DFT results

[HSE06+D3] N (P63/mmc), +1% biaxial strain in the (0001) plane: calculated direct band gap = 9.361 eV; vs experimental value: N2 (Pa-3): optical gap 8.5 eV (film, 6 K, VUV absorption)
[DFT-HSE06] zircon (ZrSiO4), (110) plane strained biaxially by +2%, remaining dimensions unchanged: ⟨d_NN⟩ = 1.727 angstrom, shortest O nearest-neighbour distance = 1.639 angstrom, d_max from O to its first coordination shell = 1.639 angstrom
[DFT-HSE06] AlBa2OSr (P4/mmm, #123), using the Ba2SrInO cell parameters: N(E) within ~0.2 eV of E_F = 0.528 states/eV per atom, VRH shear modulus G = 20.88 GPa, Young's modulus (Voigt–Reuss–Hill average) = 51.33 GPa, second-order elastic constant C11 = 51.70 GPa, second-order elastic constant C12 = 10.28 GPa, second-order elastic constant C13 = 27.28 GPa
[DFT-HSE06] ordered Mg0.4Cd0.6S0.4Te0.6 (R3m, #160), using the Mg2Zn3S2Te3 cell parameters: calculated direct band gap = 1.424 eV
[DFT-PBEsol] VTe (vanadium monotelluride) (Cmcm, #63), ε_[100] = +2.4%, uniaxial: strain energy E_s = 4.002 meV/atom, uniaxial stress σ (positive in tension) = 2.673 GPa
[DFT-r2SCAN] CuNi2Zr (I4/mmm, #139), using the ZrPd2Cu cell parameters: net magnetic moment μ = 0.00 μ_B/atom
[DFT-r2SCAN] Al7P6Sb (Cm), at 0.5 GPa: mean atomic volume = 21.5 Å³/atom
[DFT-r2SCAN] Mo4W3 (Fmm2, #42), ε_[001] = +0.8%, uniaxial: N(E) within ~0.2 eV of E_F = 0.523 states/eV per atom, strain energy E_s = 1.039 meV/atom, uniaxial stress σ (positive in tension) = 2.685 GPa
[MS-PBEl] In4NSb3 (I222), at 2 GPa: calculated band gap E_g = 0.00 eV
[SevenNet-l3i5 (machine-learned potential)] InMgTiCl6 (P312), on the lattice of InCdTiCl6: incompressibility = 13 GPa
[SevenNet-l3i5 (machine-learned potential)] AgAu2In (I4/mmm, #139): wavenumber of the lowest-lying optical phonon at the Brillouin zone centre (negative if imaginary) = 53.43 1/cm
[vdW-DF3-opt2] tetradymite-type Sb2SeTe2 (R-3m, #166): E_f = -0.18 eV per atom